Computed values

[rev-vdW-DF2] TiPt3Se8 (C2/m, #12), (100)-plane biaxial strain: +2.4%: volume per atom = 21.5 Å3/atom
[rigid-ion Morse (force field)] Zn2SnGeO6 (R3), -1.5% biaxial strain in the (0001) plane: volume per atom = 10.0 Å3/atom
[LDA] Sc2AlN3 (I-4m2): volume per atom = 12.6 Å3/atom
[SevenNet-0 (machine-learned potential)] ordered W0.125Mo0.875N (P2/m, #10), (100)-plane biaxial strain: +0.5%: volume per atom = 10.3 Å3/atom
[PET-OMAD-S (machine-learned potential)] ScInAl2N4 (I-4), +2.4% uniaxial strain along [001]: volume per atom = 12.5 Å3/atom
[PET-OMAD-S+D3(BJ) (machine-learned potential)] ordered GaP0.25As0.75 (Pm, #6): volume per atom = 21.3 Å3/atom
[SevenNet-0 (machine-learned potential)] ordered Hf0.4Zr0.6N (I4/mmm, #139): volume per atom = 12.1 Å3/atom
[PET-OMAD-S (machine-learned potential)] SnSiGe2 (Fmm2), +3% biaxial strain in the (001) plane: volume per atom = 27.1 Å3/atom
[PET-MAD-S 1.6 (machine-learned potential)] GaAlNAs (R3m, #160): volume per atom = 16.0 Å3/atom
[r²SCAN] Co4NiSi10 (C2/m, #12), uniaxial strain ε = +1.6% along [001]: volume per atom = 12.6 Å3/atom
[PBE+D3(BJ)] GeSiC2 (R3m), at 1 GPa: volume per atom = 14.5 Å3/atom
[SevenNet-l3i5 (machine-learned potential)] Ag (Fm-3m): volume per atom = 18.1 Å3/atom [measured: volume = 16.87 Å³/atom (diffraction)]
[GGA-PBE] antiperovskite Ca3SnO (Pm-3m, #221), (001)-plane biaxial strain: +0.75%: volume per atom = 22.9 Å3/atom [measured: unstrained Ca3SnO (Pm-3m): volume = 22.59 Å³/atom (diffraction)]
[MACE-MPA-0 (machine-learned potential)] TcN (Pm-3m), at 1.5 GPa: volume per atom = 11.0 Å3/atom
[r²SCAN] InPb (Pm-3m, #221): volume per atom = 28.9 Å3/atom
[MACE-MPA-0 (machine-learned potential)] SnGeSi2O8 (Pmmm): volume per atom = 9.6 Å3/atom